| formula | symmetry | system | observed | theory | remark | result |
|---|---|---|---|---|---|---|
| PdNi2InSb | P3m1 | - | - | LDA | - | electronic density of states near the Fermi level (within about 0.2 eV) 0.552 states/eV per atom |
| GeSiO4 | Cmmm | - | - | HSE | - | ρ_calc 5.369 g/cc; average distance from each atom to its closest neighbor 1.800 Å; unit-cell parameter a 6.039 Å; b-axis lattice constant 6.107 Å; c 2.763 Å; average of the 6 shortest interatomic distances from the Ge site 1.870 Å |
| La2 Pd2 Sn1 | P4/mbm | - | - | r²SCAN | - | heat of formation -0.97 eV atom⁻¹ |
| Al3 Ga1 La2 Pd4 | P-4m2 | uniaxial [001] strain of -2.4% | - | LDA+SOC | - | V/N 18.6 A^3/atom |
| C2 Hf1 N2 W3 | C2/m | - | - | PET-OMat-S (machine-learned potential) | - | GH 178.6 GPa; modulus of elasticity (Hill average) 449.2 GPa; isotropic Poisson ratio (VRH) 0.258; longitudinal acoustic velocity (polycrystalline average) 6.084 km/s; aggregate shear-wave velocity VS 3.477 km/s; Debye temperature ΘD from the average sound velocity 517.4 K |
| Sr3Hf2Se7 | I4/mmm | - | - | HSE | - | heat of formation -1.74 eV atom⁻¹ |
| Cu3 S4 Sb1 | P-43m | atomic ordering with P-42m symmetry | - | r²SCAN | - | unit-cell parameter a 5.373 Å |
| Ag5 Zn3 | Amm2 | - | - | PET-OMat-S (machine-learned potential) | - | GH 19.89 GPa; modulus of elasticity (Hill average) 55.40 GPa; isotropic Poisson ratio (VRH) 0.393; longitudinal acoustic velocity (polycrystalline average) 3.505 km/s; aggregate shear-wave velocity VS 1.474 km/s; Debye temperature ΘD from the average sound velocity 194.2 K |
| Cd1 Pb1 Se6 Sn4 | C2/m | - | - | MS-B86bl | - | heat of formation -0.37 eV atom⁻¹ |
| Ti3NbCu2 | P4/mmm | - | - | BLYP | - | V/N 16.1 A^3/atom |
| Co2 Mn13 | C2/m | - | - | PET-OMat-S (machine-learned potential) | - | V/N 11.1 A^3/atom |
| C12H12Br4CuN2 | P-1 | pressure: 4 GPa | - | r²SCAN | - | calculated band gap 0.00 eV |
| Hf5 Ir4 Pd1 | P4/mmm | - | - | r²SCAN | - | heat of formation -0.93 eV atom⁻¹ |
| Ba2In6Cd | P-3m1 | - | - | MACE-MPA-0 (machine-learned potential) | - | V/N 30.5 A^3/atom |
| Cu1 La1 Ni1 Si2 | P4/nmm | +1.5% biaxial strain in (001), no Poisson relaxation | - | GGA-PBEsol | - | calculated band gap 0.00 eV |
| Fe6 Ni4 Pd1 Pt3 | P1 | - | - | r²SCAN | - | calculated band gap 0.00 eV |
| C1 N6 O1 | Pnma | ε_biax = +2.25% in the (001) plane | - | r2SCAN+D3(BJ) | doubtful: the pseudopotential, basis or grid may have caused an error | E_strained − E_unstrained 0.048 meV/atom; average in-plane stress (tensile positive) 0.578 GPa |
| S1 Se3 Zn4 | P3m1 | - | - | PET-OMat-S (machine-learned potential) | - | bulk elastic modulus 58 GPa |
| Br4 K2 Mn1 | I4/mmm | - | - | r2SCAN+rVV10 | not the ground state | hole effective mass mh* harmonically averaged over directions 0.490 m0; highest spin moment of any atom 4.592 μB |
| hexagonal WC | P-6m2 | -2.4% uniaxial strain along [1-100] | unstrained WC (P-6m2): volume 10.38 Å³/atom (diffraction) | r2SCAN+SOC | - | V/N 10.3 A^3/atom |
| In5 N2 P3 | Imm2 | - | - | PET-OMat-S (machine-learned potential) | - | lowest Γ-point phonon frequency excluding acoustic modes (imaginary reported as negative) 53.35 1/cm |
| Ge1 Ru1 | Pnma | - | - | PBEsol+DMFT | - | largest local d moment surviving at long times in the paramagnet 0.140 μB; maximum short-time (τ = 0) d-shell moment 1.468 μB; effective mass enhancement 1.181 |
| Ti7AlN2 | Fm-3m | - | - | HSE | - | V/N 14.0 A^3/atom |
| alpha-aluminium | - | - | - | TPSS | - | electronic density of states near the Fermi level (within about 0.2 eV) 0.404 states/eV per atom; mean Fermi speed 14.18 10⁵ m/s; energy difference ΔE with respect to the Pm-3n phase -82.79 meV/atom |
| MgCd2Hg2Te5 | I-4m2 | -2% uniaxial strain along [001] | - | r²SCAN | - | calculated minimum direct band gap 0.642 eV |
| Nb3W5 | Im-3m | -2.4% biaxial strain in the (001) plane | - | r2SCAN+SOC | - | calculated band gap 0.00 eV |
| C6H9N3Te2 | P21 | - | - | rVV10 | - | GH 4.97 GPa; modulus of elasticity (Hill average) 12.73 GPa; isotropic Poisson ratio (VRH) 0.281; hole effective mass mh* harmonically averaged over directions 2.979 m0 |
| Cd2 La1 Ni1 | Cmcm | - | - | PET-OMat-S (machine-learned potential) | - | bulk elastic modulus 66 GPa |
| Ga3 S1 Se2 | P3m1 | pressure: 2 GPa | - | rev-vdW-DF2 | - | calculated band gap 0.77 eV |
| MgV2P2O10 | C2/m | +2% uniaxial strain along [010] | - | PET-OMat-S (machine-learned potential) | - | E_strained − E_unstrained 3.548 meV/atom; axial stress under uniaxial loading (tensile positive) 4.504 GPa |
| C7H5NS5 | P-1 | uniaxial [100] strain of -0.5% | - | r2SCAN+D3(BJ) | - | largest S–ligand distance in the first coordination shell 1.702 Å; average transverse strain 0.102 % |
| Na2 O4 Rb1 Tc1 | I-4 | - | - | rMS-RPBEl | doubtful: it includes the strain energy of another functional's geometry | heat of formation -1.40 eV atom⁻¹ |